DFT results

RPBE run on Pa2GeS (R-3m, No. 166), compare: elements finished: RPBE equilibrium volume = 23.29 A^3/atom, E_form (GGA-RPBE) = -1.015 eV atom⁻¹
RPBE run on Sc2Fe3Si3 (P4/nmm, No. 129), compare: mixture finished: RPBE equilibrium volume = 14.89 A^3/atom, E_form (GGA-RPBE) = -0.590 eV atom⁻¹, largest atomic magnetic moment calculated with the RPBE functional = 0.69 μB
RPBE run on Ti5B8N (R-3m, No. 166), compare: mixture finished: RPBE equilibrium volume = 8.89 A^3/atom, E_form (GGA-RPBE) = -1.077 eV atom⁻¹
RPBE run on Sc6Co8Ir8Si7 (Fm-3m), compare: mixture finished: RPBE equilibrium volume = 14.33 A^3/atom, E_form (GGA-RPBE) = -0.717 eV atom⁻¹, largest atomic magnetic moment calculated with the RPBE functional = 0.72 μB
RPBE run on Li3WO4(OH) (P-1, No. 2), compare: mixture finished: RPBE equilibrium volume = 10.70 A^3/atom, E_form (GGA-RPBE) = -1.906 eV atom⁻¹
RPBE run on cubic lithium antimonide, compare: structure finished: RPBE equilibrium volume = 18.23 A^3/atom, E_form (GGA-RPBE) = -0.620 eV atom⁻¹ [experiment: volume 17.64 Å³/atom (diffraction)]